{"compound": "BiSb3S6", "system": "atomically thin sheet, uniaxially strained in-plane by +0.5%, normal to a shortest lattice vector", "method": "PBE0@PBE", "calculated bandgap energy [eV]": 2.97}
{"compound": "Ga2AlP2As", "space_group": "P3m1", "system": "-1.2% biaxial strain parallel to (0001)", "method": "GGA-PBE", "calculated bandgap energy [eV]": 1.26}
{"compound": "ScN", "space_group": "Fm-3m", "observed": "band gap = 0.9 eV", "method": "r²SCAN", "calculated bandgap energy [eV]": 0.33}
{"compound": "Pt3Zn3Ga2", "space_group": "Pmm2", "system": "on the lattice of Pt3Cd3Ga2", "method": "GGA-PBEsol", "calculated bandgap energy [eV]": 0.00}
{"compound": "SnSe2", "space_group": "Ibam", "observed": "SnSe2 (trigonal, P-3m1): band gap = 0.97 eV (indirect)", "method": "DFT-LDA", "calculated bandgap energy [eV]": 1.11}
{"compound": "L10 IrMn", "space_group": "P4/mmm", "system": "+2.4% biaxial strain in the (110) plane", "method": "SCAN", "calculated bandgap energy [eV]": 0.00}
{"compound": "ZnI2O6", "space_group": "P2_1", "system": "+1.5% biaxial strain in (001), no Poisson relaxation", "observed": "unstrained ZnI2O6 (P21): optical gap = 3.9 eV (at room temperature, by optical absorption)", "method": "r²SCAN", "calculated bandgap energy [eV]": 3.74}
{"compound": "CaGe6N8", "space_group": "Imm2", "method": "HSE06@PBE", "calculated bandgap energy [eV]": 4.25}
{"compound": "Bi2FeAlO6", "space_group": "R3", "system": "uniaxially strained by +2.4% along [1-100]", "method": "GGA-PBE", "remark": "not the ground state", "calculated bandgap energy [eV]": 0.86}
{"compound": "La2ScAlO6", "space_group": "P4/mmm", "method": "B3LYP", "calculated bandgap energy [eV]": 4.83}
{"compound": "YAl3N4", "space_group": "P3m1", "system": "fixed InAl3N4 cell", "method": "HSE", "calculated bandgap energy [eV]": 3.47}
{"compound": "SbB5P6", "space_group": "Cm", "method": "HSE", "calculated bandgap energy [eV]": 0.00}
{"compound": "PdNi3Ge4", "space_group": "Pm", "method": "optB86b-vdW", "calculated bandgap energy [eV]": 0.00}
{"compound": "Ca3AsSb", "space_group": "Pm-3m", "method": "PBE0", "calculated bandgap energy [eV]": 1.65}
{"compound": "wurtzite LiF", "system": "external pressure of 6 GPa", "observed": "LiF (Fm-3m) at ambient pressure: band gap = 14.0 eV (approximate value)", "method": "PBE+D4", "calculated bandgap energy [eV]": 7.95}
{"compound": "K2Te", "space_group": "Fm-3m", "system": "sheared by +6.75% between the [001] and [110] axes", "method": "r2SCAN+D3(BJ)", "calculated bandgap energy [eV]": 2.77}